Simulation summary

When bulk PbS0.5Se0.5 (alloy, Fm-3m) is measured, the band gap is 0.33 eV (300 K).
Q: What does HSE06@PBE give for the (100) surface of Pb2SSe (space group P4/nmm) (8.6 Å film)?
A: The theoretical Eg is 1.57 eV.